Calculated properties

1. CsRbAuP (Ama2), neutral interstitial He (He_i), 32-atom supercell, referenced to the pure elements: GGA-PBEsol E_form 0.6 eV
2. GaAlNAs (P222_1), neutral Ga monovacancy (V_Ga), 32-atom supercell: r²SCAN largest host-atom relaxation distance 0.583 angstrom
3. (100) ScAlGe surface (P4/nmm), 11.6 Å thick film: BEEF-vdW (remark: doubtful: it includes the strain energy of another functional's geometry) γ_surf 1.2 J m-2
4. ZrSi2 (C2/c), Ni substituting for Si (next to 2 Si and 6 Zr), 1 in 20: PBEsol+DMFT maximum long-time d-shell magnetic moment in the paramagnetic phase 0.068 Bohr magnetons, largest equal-time local magnetic moment of any d shell 0.984 Bohr magnetons
5. HfAg3 (P4/nmm), neutral interstitial H (H_i), 32-atom supercell: SG4 density of states within about 0.4 eV of the Fermi energy 0.357 states/eV per atom
6. SnSi7Ge8 (P-42m), neutral Si monovacancy (V_Si) (site 2 of 4), 32-atom supercell: r²SCAN average outward displacement of the defect's nearest neighbors 0.169 angstrom, largest host-atom relaxation distance 0.181 angstrom
7. BaLa3 (R-3m), (11-20) surface, 11.2 Å film: GGA-PBEsol theoretical band gap E_g 0.0 eV
8. MgCo (Fd-3m), neutral Co monovacancy (V_Co) (site 2 of 2), 24-atom supercell: r2SCAN+rVV10 density of states within about 0.4 eV of the Fermi energy 0.637 states/eV per atom, degree of spin polarisation around E_F -44.97 %, total magnetization of the cell 17.77 Bohr magnetons, largest atomic spin magnetic moment 1.948 Bohr magnetons
9. In5Bi2Te (Fmm2), neutral Bi monovacancy (V_Bi), 32-atom supercell: r²SCAN density of states within about 0.4 eV of the Fermi energy 0.409 states/eV per atom
10. LaPt (Fm-3m), (110) surface, 8.4 Å film: GGA-PBEsol density of states within about 0.2 eV of the Fermi energy 0.637 states/eV per atom
11. SrCaTi2O6 (I-42m), neutral Ca monovacancy (V_Ca), 40-atom supercell: r²SCAN total magnetization of the cell 2.001 Bohr magnetons, largest atomic spin magnetic moment 0.103 Bohr magnetons
12. Mn6Co5Ga (Cmmm): PET-OMat-S (machine-learned potential) G_VRH 76.18 GPa, polycrystalline Young's modulus (Hill) 196.7 GPa, Poisson's ratio ν_H in the Hill approximation 0.291, polycrystalline longitudinal sound velocity 5.711 km s⁻¹, transverse acoustic velocity v_T in polycrystalline form 3.099 km s⁻¹, Debye temperature derived from elastic moduli 448.3 K
13. Mg3Nb6O11 (P-3m1), Mo-on-Nb substitution (Mo_Nb), 1 of 12 replaced: HSE theoretical largest energy gap near the Fermi level 1.014 eV, theoretical gap between the highest occupied and lowest unoccupied levels 1.014 eV, total magnetization of the cell 1 Bohr magnetons, largest atomic spin magnetic moment 0.683 Bohr magnetons
14. Ta3Ru4Cu (Pmmm): r2SCAN+rVV10 density of states within about 0.4 eV of the Fermi energy 0.384 states/eV per atom
15. Li2MnF5 (C2/c), neutral Li interstitial, 32-atom cell: HSE largest host-atom relaxation distance 0.442 angstrom
16. Cu3PS4 (Pmn21), I substituting for S (site 2 of 3), 3.12% I: GGA-PBEsol theoretical gap between the highest occupied and lowest unoccupied levels 0.116 eV
17. Pd4InGa5 (Cm): SevenNet-l3i5 (machine-learned potential) heat of formation -0.5 eV/atom
18. Mg2TaPt3 (P4/mmm): MACE-MPA-0 (machine-learned potential) (remark: without LO-TO splitting) maximum zone-center phonon frequency (no LO-TO splitting) 278 cm^-1
19. Ba3SrMg2Si4O14 (Cm): SevenNet-0 (machine-learned potential) heat of formation -3.0 eV/atom
20. wurtz-stannite Ag2CdSiS4: PET-OMAD-S+D3(BJ) (machine-learned potential) bulk elastic modulus 68 GPa
21. (311) cubic CaF2 surface, 21.2 Å thick film: GGA-PBEsol theoretical band gap E_g 5.9 eV; vs experimental value: bulk CaF2 (Fm-3m): band gap 11.8 eV (indirect)
22. (010) CaNi2P4 surface (Fddd), 11.5 Å thick film: HSE theoretical band gap E_g 0.0 eV
23. NdH2O2Cl (P2_1/m): GGA-PBEsol lattice parameter along the a axis 6.118 angstrom, lattice constant b 3.828 angstrom, lattice parameter c 6.705 angstrom, ρ_calc 4.878 g/cm^3, nearest-neighbor distance averaged over all atoms 1.457 angstrom, interaxial angle β in the conventional cell 112.1 degrees; vs experimental value: a = 6.213, b = 3.876, c = 6.821 Å (neutron and X-ray diffraction, on the paper's own axes)
24. (110) CuSnSb2 surface (I-42d), 4.3 Å thick film: HSE theoretical band gap E_g 0.0 eV